We ran SCAN on L10 TiGa (biaxial ε∥ = +2.4%, (001) plane) and found that its lowest optical phonon at the zone centre (negative if imaginary) is 227.6 cm⁻¹.
We ran rev-vdW-DF2 on MoReSn2S8 (space group Pmm2) (+0.5% uniaxial strain along [001]) and found that its volume is 20.8 Å³/atom.
We ran GGA-PBEsol on Mg4Zn3O7 (space group R-3m) (+2.25% uniaxial strain along [0001], other dimensions held) and found that its mean electron effective mass is 0.28 m_e.
When CuPt-ordered In2PAs (space group R3m) is calculated with PET-OMat-S+D3(BJ) (machine-learned potential), the shear modulus (Hill average) is 28.04 GPa, the Young's modulus (Hill average) is 72.54 GPa, the elastic constant C11 is 102.1 GPa, the elastic constant C12 is 39.65 GPa, the elastic constant C13 is 33.17 GPa and the elastic constant C33 is 110.4 GPa.
When HfZrRe2Si2 (space group P-62m, hexagonal) is calculated with GGA-PBE, the density is 12.06 g/cm³, the mean distance to the nearest neighbour is 2.590 Å, the lattice constant a is 6.978 Å and the lattice constant c is 6.838 Å.
We ran LDA+U on WTi2VO8 (space group Pm, monoclinic) and found that its net magnetic moment is 0.17 μB/atom.
We ran GGA-PBE on GeSi5C5Sn (space group Cm, monoclinic) and found that its formation energy is 0.29 eV/atom.
We ran r2SCAN meta-GGA on Ti6GaPb (space group P-6m2, hexagonal) (uniaxial strain ε = +2% along [11-20]) and found that its energy relative to the unstrained cell is 1.164 meV/atom and its uniaxial stress, positive in tension is 1.371 GPa.
We ran HSE06 hybrid DFT on a free-standing 2D crystal of GaSBr (in the CrSBr lattice) and found that its ionization energy is 6.40 eV.
When TiRuO3 (space group R3c, rhombohedral) is calculated with r2SCAN meta-GGA, the formation energy is -2.27 eV/atom.
We ran GGA-PBE on InGaPSb (space group P3m1) (at 6 GPa) (remark: doubtful: the gap is so narrow that the bands may be crossed or inverted) and found that its theoretical smallest direct gap is 0.058 eV.
We ran PBE+U on MgCd2Zn3Se6 (space group P31m, trigonal) (uniaxial strain ε = -1.2% along [1-100]) (remark: doubtful: it includes the strain energy of another functional's geometry) and found that its energy relative to the unstrained cell is 3.266 meV/atom.
We ran GGA-PBEsol on V2FeAu (space group P4/mmm, tetragonal) (under an applied pressure of 12 GPa) and found that its change in volume is -5.265 %.
When Pb2TiHfO6 (space group P4/mmm, tetragonal) is calculated with GGA-PBEsol, the density is 9.410 g/cm³, the mean distance to the nearest neighbour is 2.137 Å, the lattice constant a is 4.035 Å, the lattice constant c is 7.985 Å and the mean distance from the Hf site to its 6 nearest neighbours is 2.038 Å.
As measured, Ta (Im-3m) at ambient pressure has a volume of 18.06 Å³/atom (diffraction). When Ta (space group Im-3m, cubic) (under an applied pressure of 2 GPa) is calculated with r2SCAN meta-GGA, the volume is 18.0 Å³/atom.
We ran GGA-PBEsol on CdZnW2O8 (space group P2, monoclinic) (biaxial ε∥ = -3%, (010) plane) and found that its lattice constant a is 4.693 Å, its lattice constant b is 6.073 Å, its lattice constant c is 4.854 Å, its density is 8.085 g/cm³, its mean distance to the nearest neighbour is 1.881 Å and its shortest distance from Zn to its first shell of neighbours is 2.011 Å.
When ZrNi6Ge3Si3 (space group P-6m2, hexagonal) is calculated with PW91, the density of states within about 0.4 eV of the Fermi level is 0.593 states/eV per atom.
When Fe2CoPd (space group P4/mmm, tetragonal) is calculated with EAM (force field), the shear modulus (Hill average) is 38.36 GPa, the Young's modulus (Hill average) is 106.4 GPa, the elastic constant C11 is 223.8 GPa, the elastic constant C12 is 127.2 GPa, the elastic constant C13 is 158.8 GPa and the elastic constant C33 is 152.0 GPa.
We ran r2SCAN meta-GGA on WS3 (space group Pm-3m, cubic) and found that its volume is 25.3 Å³/atom.
Experimentally, MnTe (P63/mmc) has a volume of 25.08 Å³/atom (diffraction). We ran PET-OMat-S (machine-learned potential) on alpha-MnTe (remark: doubtful: it relaxed to a cell whose proportions differ from the given one's by over 8%) and found that its volume is 23.3 Å³/atom.
When AlInO3 (space group R-3c, rhombohedral) (biaxial ε∥ = -1%, (0001) plane) is calculated with MACE-MPA-0 (machine-learned potential), the volume is 10.1 Å³/atom.
We ran PET-OMat-S (machine-learned potential) on NaLaBiI (space group P4/mmm) and found that its elastic constant C44 is 9.36 GPa, its Poisson's ratio (Hill average) is 0.277, its longitudinal speed of sound in a polycrystal is 3.025 km/s, its transverse speed of sound in a polycrystal is 1.679 km/s and its elastic Debye temperature is 168.0 K.
We ran HSE06@PBE on In3AlO6 (space group R3, rhombohedral) (+1.6% biaxial strain parallel to (0001), zero out-of-plane strain) and found that its theoretical smallest direct gap is 3.381 eV.
When Zr3NiSi4 (space group Pm, monoclinic) is calculated with SevenNet-0 (machine-learned potential), the shear modulus (Hill average) is 53.23 GPa, the Young's modulus (Hill average) is 141.8 GPa, the Poisson's ratio (Hill average) is 0.332, the longitudinal speed of sound in a polycrystal is 6.230 km/s, the transverse speed of sound in a polycrystal is 3.126 km/s and the elastic Debye temperature is 406.4 K.
When Au3Cd (space group Pm-3m) (at 12 GPa) is calculated with AM05, the lowest optical phonon at the zone centre (negative if imaginary) is 95.22 cm⁻¹.
When Na2Bi2S3Te (space group Cm, monoclinic) (uniaxial strain ε = -0.8% along [100]) is calculated with PET-OMat-S (machine-learned potential), the energy relative to the unstrained cell is 0.196 meV/atom and the uniaxial stress, positive in tension is -0.297 GPa.
When AlGaNP (space group Pm) (+1.5% shear strain between [001] and [100]) is calculated with r2SCAN meta-GGA, the energy relative to the unstrained cell is 0.627 meV/atom and the shear stress is 0.867 GPa.
We ran GGA-PBE on RuIrNi2Si8 (space group P4/mmm, tetragonal) and found that its density of states within about 0.4 eV of the Fermi level is 0.288 states/eV per atom.
We ran PBE0@PBE on Ba2BeO3 (space group Cmce) and found that its theoretical band gap is 5.22 eV.
We ran PET-OMat-S (machine-learned potential) on CdMnS2 (space group P3m1, trigonal) (remark: not the ground state; without LO-TO splitting) and found that its highest zone-center phonon frequency is 296 cm-1.
We ran SevenNet-0 (machine-learned potential) on SrSnO2S (space group P4/mmm, tetragonal) and found that its lowest optical phonon at the zone centre (negative if imaginary) is -159.1 cm⁻¹.
When GeSi3O8 (space group P3) (+2.4% biaxial strain in the (0001) plane) is calculated with AM05, the volume is 16.5 Å³/atom.